Computed values

Task: estimate the revTPSS result for Al<sub>2</sub>GaN<sub>3</sub> [#139] (+3% uniaxial strain along [100], other dimensions held) (remark: doubtful).
Answer: electron effective mass 0.35 m0

Task: estimate the DFT-LDA result for tetragonal BaO2 [I4/mmm] (at 7.5 GPa).
Answer: electron effective mass 0.51 m0

Q: What does DFT (PBE) give for rock-salt CaO [Fm-3m]?
A: The electron effective mass is 0.59 m0.
In the lab, CaO (phase not stated) shows an electron mass of 0.5 m_e (700 K, Hall mobility).

Task: estimate the DFT (PBEsol) result for sphalerite-type cadmium selenide (+2.4% biaxial strain in the (111) plane, other dimensions held).
Answer: electron effective mass 0.04 m0
Experiment gives CdSe (F-43m) an electron mass of 0.119 m_e (film, doped, 10.5 nm, 4.2 K, cyclotron resonance).

Q: What does DFT-LDA give for wurtzite magnesia?
A: The electron effective mass is 0.35 m0.

Task: estimate the DFT (PBE) result for magnesium cyanamide [#166] (-1.2% biaxial strain in the (0001) plane).
Answer: electron effective mass 0.92 m0

Task: estimate the r2SCAN+D3(BJ) result for AlGaN<sub>2</sub> [#26].
Answer: electron effective mass 0.26 m0

Q: What does DFT (r2SCAN) give for Al<sub>2</sub>AsP [#156] (+2.4% biaxial strain in the (11-20) plane, other dimensions held)?
A: The electron effective mass is 0.33 m0.

Q: What does DFT (PBEsol) give for GaInN<sub>3</sub>Sc [#156]?
A: The electron effective mass is 0.37 m0.

Task: estimate the DFT (PBE) result for SiGeO4 [Cmmm].
Answer: electron effective mass 0.34 m0

Q: What does DFT (r2SCAN) give for GeMgO<sub>2</sub> [#166] (on the lattice of MgGeN2)?
A: The electron effective mass is 0.49 m0.

Q: What does DFT (PBEsol) give for defect chalcopyrite cadmium thiogallate (at 3 GPa)?
A: The electron effective mass is 0.22 m0.
When CdGa2S4 (I-4) at ambient pressure is measured, the electron mass is 0.19 m_e (single crystal, in the basal plane, 10 K, analysis of measured exciton spectra).

Task: estimate the DFT (PBEsol) result for rhombohedral BaTiO3 [R3m] (+3% uniaxial strain along [0001], other dimensions held) (remark: doubtful).
Answer: electron effective mass 1.26 m0
In the lab, unstrained BaTiO3 (phase not stated) shows an electron mass of 10 m_e (smallest effective mass, slightly oxygen-deficient).

Task: estimate the vdW-DF-cx result for HI<sub>3</sub>Li<sub>4</sub> [#221].
Answer: electron effective mass 0.50 m0

Q: What does r2SCAN+D3(BJ) give for CsPSn [#129]?
A: The electron effective mass is 1.15 m0.

Q: What does DFT (PBEsol) give for β-silicon carbide (-2% uniaxial strain along [001]) (remark: doubtful: the result may have an error that comes from the set-up or the analysis)?
A: The electron effective mass is 0.29 m0.
In experiments on unstrained SiC (zincblende, F-43m), the electron mass is 0.31 m_e.

Task: estimate the DFT-LDA result for sodium indate [#166] (+1% uniaxial strain along [0001]).
Answer: electron effective mass 0.27 m0

Q: What does PBEsol+D3 give for B<sub>3</sub>InN<sub>4</sub> [#215] (+1.5% biaxial strain in the (001) plane)?
A: The electron effective mass is 0.95 m0.

Task: estimate the mBJ result for Ca<sub>2</sub>IP [#166] (-1.6% biaxial strain in the (11-20) plane) (remark: doubtful).
Answer: electron effective mass 0.49 m0

Task: estimate the DFT (PBEsol) result for Cs2Sb2Al2O7 [P-3m1].
Answer: electron effective mass 0.74 m0

Task: estimate the PBE+U result for rhombohedral CuO<sub>2</sub>Sc.
Answer: electron effective mass 0.67 m0

Task: estimate the DFT (PBE) result for zinc-blende gallium(III) phosphide (at 1 GPa).
Answer: electron effective mass 0.32 m0
Measurements on GaP (zincblende, F-43m) at ambient pressure find an electron mass of 0.35 m_e (X minimum).

Q: What does DFT (PBEsol) give for GeSi3 [P3m1] (remark: doubtful: the gap is so narrow that the bands may be inverted)?
A: The electron effective mass is 0.27 m0.

Q: What does DFT (PBE) give for rock-salt calcium sulphide [#225] (+0.75% biaxial strain in the (001) plane) (remark: doubtful)?
A: The electron effective mass is 0.43 m0.